Formula; Space group; System; Theory; Remark; Ionization energy [eV]; experiment
wurtzite CdS; P63mc; (10-10) surface, 10.9 Å film; PBE+D3; -; 5.95; CdS (P63mc): ionisation energy 7.26 eV (photoemission)
chalcopyrite ZnGeP2; -; (110) surface, slab thickness = 3.9 Å; PBEsol; -; 5.73; -
ordered InTe0.25S0.75; -; 2D sheet; PBEsol; doubtful; 5.63; -
monoclinic ZnTiMoO6; Cm, monoclinic; (010) surface, slab thickness = 7.3 Å; LDA; -; 7.08; -